DFT results

cubic CaCr7O12 (Im-3)
functional: SevenNet-0 (machine-learned potential)
remark: without LO-TO splitting
ω_max(Γ): 487 cm^-1

orthorhombic La4Au3Li (Pmm2)
functional: r²SCAN
remark: without LO-TO splitting
ω_max(Γ): 333 cm^-1

orthorhombic Rh2PbAs (Pmc21)
functional: GGA-PBEsol
remark: without LO-TO splitting
ω_max(Γ): 290 cm^-1

triclinic C10H12As2 (P-1)
functional: rVV10
remark: without LO-TO splitting
ω_max(Γ): 3098 cm^-1

TiNb7 (P4/mmm)
functional: SevenNet-l3i5 (machine-learned potential)
remark: without LO-TO splitting
ω_max(Γ): 201 cm^-1

tetragonal Ga3Al2P2Sb3 (I-4m2)
functional: GGA-PBEsol
remark: without LO-TO splitting
ω_max(Γ): 384 cm^-1

monoclinic Hf2InTe4 (P2/m)
functional: MACE-MPA-0 (machine-learned potential)
remark: without LO-TO splitting
ω_max(Γ): 172 cm^-1

orthorhombic Fe3PtPd2Ni2 (Amm2)
functional: EAM (force field)
remark: without LO-TO splitting
ω_max(Γ): 261 cm^-1

Sc4Sb2GeP (P-3m1)
functional: GGA-PBEsol
remark: without LO-TO splitting
ω_max(Γ): 314 cm^-1

tetragonal GaCu2Ag (P4/mmm)
functional: HSE
remark: without LO-TO splitting
ω_max(Γ): 198 cm^-1

MgLu2S3 (P-3m1)
functional: HSE03
remark: without LO-TO splitting
ω_max(Γ): 350 cm^-1

NbAuAl (P63/mmc)
functional: HSE
remark: without LO-TO splitting
ω_max(Γ): 332 cm^-1

tetragonal NbIr2Al3 (P4/mmm)
functional: GGA-PBEsol
remark: without LO-TO splitting
ω_max(Γ): 438 cm^-1

tetragonal Mn4Pd5 (I4/mmm)
functional: PET-OMat-S (machine-learned potential)
remark: not the ground state; without LO-TO splitting
ω_max(Γ): 234 cm^-1

Hg2ZnSTe2 (I-4m2)
functional: r²SCAN
remark: without LO-TO splitting
ω_max(Γ): 225 cm^-1

rhombohedral ordered Cd0.5Zn0.5Te (R3m), -2% biaxial strain in the (0001) plane
functional: bond-order (force field)
remark: without LO-TO splitting
ω_max(Γ): 233 cm^-1

Au2NiSn (P4/nmm)
functional: r²SCAN
remark: without LO-TO splitting
ω_max(Γ): 200 cm^-1

tetragonal Pd6AuPt (P4/mmm)
functional: HSE
remark: without LO-TO splitting
ω_max(Γ): 216 cm^-1

Au2HgSiSe4 (I-42m)
functional: MACE-MPA-0 (machine-learned potential)
remark: without LO-TO splitting
ω_max(Γ): 335 cm^-1

cubic Be6CdHgTe8 (F-43m)
functional: GGA-PBEsol
remark: without LO-TO splitting
ω_max(Γ): 478 cm^-1

rhombohedral MgCd6Te7 (R3m)
functional: PET-MAD-S 1.6+D3(BJ) (machine-learned potential)
remark: without LO-TO splitting
ω_max(Γ): 280 cm^-1

hexagonal ordered Si0.5Ge0.5 (P-6m2), -0.75% biaxial strain in the (10-10) plane
functional: HSE
remark: without LO-TO splitting
ω_max(Γ): 483 cm^-1
observed: Si0.5Ge0.5 (diamond-type random alloy, Fd-3m): highest zone-centre phonon = 490 cm⁻¹ (film, 300 K, Raman scattering)

FePt2Ag (P4/mmm)
functional: SevenNet-0 (machine-learned potential)
remark: without LO-TO splitting
ω_max(Γ): 238 cm^-1

Sn3Ge6Si5 (R3m)
functional: PET-MAD-S 1.6 (machine-learned potential)
remark: without LO-TO splitting
ω_max(Γ): 464 cm^-1

rhombohedral Ti2FeN (R-3m)
functional: GGA-PBEsol
remark: without LO-TO splitting
ω_max(Γ): 578 cm^-1

tetragonal Zr5Cu3 (P4/mmm)
functional: MACE-MPA-0 (machine-learned potential)
remark: without LO-TO splitting
ω_max(Γ): 180 cm^-1

orthorhombic Zr2TiGe (Cmcm)
functional: GGA-PBEsol
remark: without LO-TO splitting
ω_max(Γ): 248 cm^-1

tetragonal NbNi2Al5 (I4/mmm)
functional: MACE-MPA-0 (machine-learned potential)
remark: without LO-TO splitting
ω_max(Γ): 371 cm^-1

monoclinic Pb3Zn4S7 (Cm)
functional: PET-OMAD-S (machine-learned potential)
remark: without LO-TO splitting
ω_max(Γ): 337 cm^-1

Al6VCrMn8 (I4/mmm)
functional: PET-OMat-S (machine-learned potential)
remark: without LO-TO splitting
ω_max(Γ): 367 cm^-1

orthorhombic Ir3WO8 (Immm)
functional: MACE-MPA-0 (machine-learned potential)
remark: without LO-TO splitting
ω_max(Γ): 659 cm^-1

monoclinic La3AsS3 (P21/m)
functional: GGA-PBEsol
remark: without LO-TO splitting
ω_max(Γ): 316 cm^-1